When Mg7GeV15O31(OH) (space group P1) is calculated with r²SCAN+U, the bulk modulus B0 is 156 GPa.

When BaSr₂Fe₂O₆ (space group I4/mmm) is calculated with r²SCAN+U, the theoretical energy gap is 1.97 eV.

We ran r²SCAN+rVV10 on LiH₄F₅ (space group I4/m) and found that its G is 15 GPa and its Young modulus is 38 GPa.

When Ti₆O₁₁ (space group C2/m) is calculated with r2SCAN meta-GGA, the V/N is 11.9 Å³/atom. When it is measured, the volume is 11.48 Å³/atom (diffraction).